Crystal; Symmetry; System; Functional; Remark; Result; measured
SrSnSe2Te; -; nanosheet; rev-vdW-DF2; -; formation energy -0.60 eV per atom; -
CdHgSbCl; P3m1; at a pressure of 0.5 GPa; PBE+D4; -; density of states within about 0.2 eV of the Fermi level 0.224 states/eV per atom; -
SrIn2SbP; P6_3mc; in the CaIn2SbP lattice; MACE-MPA-0 (machine-learned potential); -; "elastic constant C44 23.99 GPa; Poisson's ratio (Hill average) 0.325; longitudinal speed of sound in a polycrystal 3.826 km/s; transverse speed of sound in a polycrystal 1.947 km/s; elastic Debye temperature 211.0 K"; -
SnTiS2Se2; P3m1; in the SnNbS2Se2 lattice; TPSS; -; density of states within about 0.2 eV of the Fermi level 0.472 states/eV per atom; -
InAl3O6; Cm; +2.4% biaxial strain in the (010) plane; GGA-PBEsol; -; calculated band gap 2.87 eV; -
NiAl2In; P2/m; -; GGA-PBE; -; "lattice constant a 5.287 Å; lattice constant b 3.041 Å; lattice constant c 8.613 Å; density 5.572 g/cm³; mean distance to the nearest neighbour 2.634 Å; β of the conventional cell 101.7 °"; -
ZrSSe; C2; -; r²SCAN; -; mean distance from the Zr site to its 6 nearest neighbours 2.636 Å; -
lanthanum; I4/mmm; -; GGA-PBEsol; doubtful: the cell is unstable against strain in DFT; "elastic constant C11 25.13 GPa; elastic constant C12 52.82 GPa; elastic constant C13 12.78 GPa; elastic constant C33 53.74 GPa; elastic constant C44 19.24 GPa"; -
SnZrSe4; I-4; -; RPBE; -; calculated band gap 1.00 eV; -
strontium stannate; R-3; -1% [0001] uniaxial strain; MACE-MPA-0 (machine-learned potential); -; volume 15.1 Å³ per atom; unstrained SrSnO3 (Pnma): volume 13.07 Å³/atom (diffraction)
HgZnCl4; -; nanosheet, in-plane uniaxial ε = +3%, ⊥ shortest lattice translation; MACE-MPA-0+D3(BJ) (machine-learned potential); -; "energy relative to the unstrained cell 1.822 meV/atom; uniaxial stress, positive in tension 0.475 N/m"; -
Bi4O4Cl3Br; Amm2; -; PBE+D3(BJ); -; mean electron effective mass 0.39 electron masses; -
TiNbSiGe; Pmm2; -2% biaxial strain in the (001) plane; r²SCAN; -; volume 15.4 Å³ per atom; -
Ni4GeSi3; R3; -; PET-OMat-S (machine-learned potential); without LO-TO splitting; highest zone-center phonon frequency 358 cm⁻¹; -
Ga3AlO6; R3; (0001) biaxial strain, ε∥ = +4.5%, ε⊥ = 0; GGA-PBE; -; mean electron effective mass 0.21 electron masses; -
potassium lutetium sulfide; R-3m; -; GGA-PBEsol; without LO-TO splitting; highest zone-center phonon frequency 281 cm⁻¹; highest zone-centre phonon 287 cm⁻¹ (single crystal, 300 K, Raman)
W2MoGeSi5; Cm; +3% [001] uniaxial strain; SevenNet-0 (machine-learned potential); -; volume 14.1 Å³ per atom; -
Mn2NH; R-3m; in the Mn2NF lattice; r²SCAN; -; net magnetic moment 2.31 μB per atom; -
Sr3Ti2MnO9; P63/mmc; -; PBE+U; -; volume 12.3 Å³ per atom; -
Sr2HfSnO6; C2/m; (001)-plane biaxial strain: +2%; HSE06@PBE; -; calculated smallest direct gap 5.386 eV; -
titanium orthosilicate; P2; -3% [001] uniaxial strain; GGA-PBE; -; calculated smallest direct gap 4.056 eV; -
CrTiTaN3; P3m1; -; GGA-PBEsol; doubtful; formation energy -1.13 eV per atom; -
Pb3Ge; C2/m; -; GGA-PBE; -; calculated band gap 0.00 eV; -
gallium phosphide; I-4m2; -; DFT-LDA; doubtful: it includes the strain energy of another functional's geometry; energy relative to the zinc blende structure 409.4 meV/atom; -